First-principles data

formula; symmetry; system; theory; remark; atomic volume [Å3/atom]; experiment
ordered Rb0.25Li0.75AlH; #6; -; DFT (r2SCAN); -; 20.2; -
AuAsSe; #11; P = 6 GPa; DFT (LDA); -; 18.9; -
SnS; #139; -; MACE-MPA-0 (machine-learned potential); -; 28.2; SnS (Pnma): volume = 24.31 Å³/atom (diffraction)
cubic BaZrO3; Pm-3m; -; DFT (PBEsol); -; 14.6; volume = 14.73 Å³/atom (diffraction)
Sn4AgAuPtCo; #8; -; PET-OMat-S (machine-learned potential); -; 21.2; -
Bi2MnO6; #162; -; DFT (r2SCAN); not the ground state; 12.5; -
SnTa2O6; #15; biaxial ε∥ = -4.5%, (010) plane; DFT (PBEsol); -; 12.2; unstrained SnTa2O6 (Cc): volume = 12.85 Å³/atom (diffraction)
rhodplumsite (Pb2Rh3S2); -; biaxial ε∥ = -1.6%, (0001) plane; DFT (PBEsol); -; 18.1; -
In8AuAg3; #98; -; DFT (r2SCAN); -; 22.4; -
CoLaBa2O6; #225; biaxial ε∥ = +1%, (001) plane; DFT (PBEsol); -; 14.7; -
C4H5ClN2O4; P21/c; -; rVV10; -; 10.0; volume = 10.63 Å³/atom (294 K, diffraction)
Ag2CdGeSeTe3; P1; -; PET-OMat-S (machine-learned potential); doubtful: a label or description may not fit the structure that was computed; 31.7; -
Nb2MoAl12; Cm; +0.5% uniaxial strain along [010]; DFT (r2SCAN); -; 16.5; -
GaCsO2; #227; -; DFT (r2SCAN); -; 18.6; -
Mo3W5; Im-3m; -; r²SCAN+D3(BJ)-ATM; -; 15.7; -
ordered SnS0.75Te0.25; #15; -; PET-OMat-S (machine-learned potential); -; 27.8; -